Formula, Space group, System, Theory, Remark, Result, observed
In₈PAs₃Sb₄, "Cm, no. 8", "Ge dopant on a Sb site (site 2 of 4), 1 in every 12 substituted", DFT (PBEsol), -, substitution energy E_sub 0.6 eV, -
TaNb₅As₂P₄, "P1, no. 1", "neutral P on the Ta site, 48-atom supercell, referenced to the pure elements", r²SCAN+SOC, doubtful: it includes the strain energy of another functional's geometry, energy of formation 4.5 eV, -
Zr₂TiNbN₄(110) slab, "P4mm, no. 99", 6.7 Å thick, DFT (r2SCAN), doubtful, electronic DOS in a window of about ±0.2 eV centered on the Fermi energy 0.425 states/eV per atom, -
Y4P3Sb, Cmmm, -, vdW-DF-C09, -, electronic DOS in a window of about ±0.4 eV centered on the Fermi energy 0.147 states/eV per atom, -
HfZr₃SeTe₇, "Pm, no. 6", "Bi dopant on a Te site (site 5 of 7), 1 in every 14 substituted", optB88-vdW, -, electronic DOS in a window of about ±0.4 eV centered on the Fermi energy 0.333 states/eV per atom, -
sillimanite (Al₂SiO₅), -, "Ni dopant on an Al site (6-fold site), 1 in every 8 substituted", AM05, -, M_tot per cell 1 μ_B; largest local magnetic moment (spin contribution) 0.771 μ_B, -
tetragonal CePdAl₃(100) slab, -, 4.3 Å thick, hybrid DFT (HSE06), -, calculated band-gap energy 0.0 eV, "bulk CePdAl3 (alloy, I4mm): band gap 0 eV (metallic, no gap)"
Cd₆STe₅, "C222, no. 21", "neutral Cd vacancy defect (next to 4 Te), supercell of 24 atoms", DFT (r2SCAN), -, average outward displacement of the defect's nearest neighbors -0.202 Å; maximum change in position of a host atom 0.277 Å, -
Si7C4Ge3, P1, "B substituting for C (site 1 of 4), 1 in 8", DFT (r2SCAN), doubtful: it includes the strain energy of another functional's geometry, substitution energy E_sub -0.4 eV, -
Fe₂Pt₃(010) slab, "Fdd2, no. 43", 6.5 Å thick, MS-PBEl, -, total magnetic moment per atom 1.5 μB/atom, -
Y2PdCuAl4, Amm2, "(010) surface, 8.5 Å film", DFT (r2SCAN), -, vacuum work function 4.0 eV, -
Ni2As, Fm-3m, "Fe substituting for Ni, 1 in 16", mBEEF, doubtful: it includes the strain energy of another functional's geometry, substitution energy E_sub 0.2 eV, -
Sb₂AsS₂, "C2/m, no. 12", "C dopant on an As site, 1 in every 6 substituted", HSE06+D3(BJ), -, substitution energy E_sub 3.5 eV, -
Y₄N₂SSe₂, "C2/m, no. 12", -, hybrid DFT (HSE06), doubtful, effective mass of electrons 0.83 m_0, -
Rh₂ZnPdBi₈, "I4/mmm, no. 139", -, DFT (PBEsol), -, Debye temperature from elastic constants 171.8 K, -
SrGa2Se2Te2, Cccm, -, DFT (PBEsol), -, calculated widest DOS gap near the Fermi level EF 0.941 eV; calculated energy gap between occupied and unoccupied states 0.941 eV, -
Pt3Al, Pm-3m, "Si substituting for Al, 1 in 8", mBEEF, doubtful: it includes the strain energy of another functional's geometry, substitution energy E_sub 1.6 eV, -
Ba4FeBi3O12, Im-3m, -, DFT (PBEsol), -, largest local magnetic moment (spin contribution) 3.008 μ_B, -
Sc₃ZnO, "P6₃/m, no. 176", "F dopant on an O site, 1 in every 6 substituted", SOGGA11, doubtful: it includes the strain energy of another functional's geometry, substitution energy E_sub 1.8 eV, -
ordered Ba₀.₇₅Sr₀.₂₅, -, "slab cut parallel to the (001) plane, film thickness ~14 Å, {110}-oriented with respect to the parent cubic axes", MS-PBEl, -, electronic DOS in a window of about ±0.2 eV centered on the Fermi energy 1.335 states/eV per atom, -
TaGeSb, -, "slab cut parallel to the (100) plane, ~7 Å thick, indexed on the ordered crystal's axes, outermost Ta replaced by V", DFT (PBEsol), -, electronic DOS in a window of about ±0.2 eV centered on the Fermi energy 0.576 states/eV per atom; DOS spin polarization near EF -4.13 %; largest local magnetic moment (spin contribution) 1.473 μ_B, -
scheelite-type SrMoO4, I41/a, "H substituting for O, 2.5% H", DFT (LDA), -, M_tot per cell 1 μ_B, -
Rh₄NiIn₅, "P4/mmm, no. 123", -, MACE-MPA-0 (machine-learned potential), -, lowest zone-centre optic mode frequency (negative when imaginary) 49.01 cm-1, -
Mg₅Cu(101̄0) slab, "P6̄2m, no. 189", 4.6 Å thick, DFT (r2SCAN), -, average nearest-neighbor distance 2.875 Å; height difference between the highest and lowest nuclei in the film 2.989 Å; shortest nearest-neighbor distance 2.851 Å, -
NbPt, -, "(100) film, about 9 Å thick, with V for the outermost Nb", DFT (r2SCAN), doubtful, vacuum work function 4.4 eV, -
HoSb(110) slab, "Fm3̄m, no. 225", 4.3 Å thick, DFT (LDA), -, calculated band-gap energy 0.0 eV, -
Rh₃Ni(111) slab, "Pm3̄m, no. 221", 10.7 Å thick, DFT (PBEsol), -, average nearest-neighbor distance 2.595 Å; height difference between the highest and lowest nuclei in the film 8.532 Å; shortest nearest-neighbor distance 2.568 Å, -
Hf₄TiC₂N₃, "Immm, no. 71", -, SevenNet-l3i5 (machine-learned potential), -, formation energy -1.5 eV/atom, -
TeS₂, "C2, no. 5", "2D form, 4-layer stack", r²SCAN+D4, -, ionization energy 5.7 eV, -
SiO₂, "C2/c, no. 15", -, DD-r²SCANH, -, calculated widest DOS gap near the Fermi level EF 10.48 eV; calculated energy gap between occupied and unoccupied states 10.48 eV, "SiO2 (amorphous, fused silica): band gap 9.0 eV (298 K)"
SrCaCu2O4, I4/mmm, -, DFT (r2SCAN), -, K0 128 GPa, -
Ta₂W₄Mo(010) slab, "Cm, no. 8", 11.2 Å thick, PET-OMat-S (machine-learned potential), -, γ_surf 3.0 J/m^2, -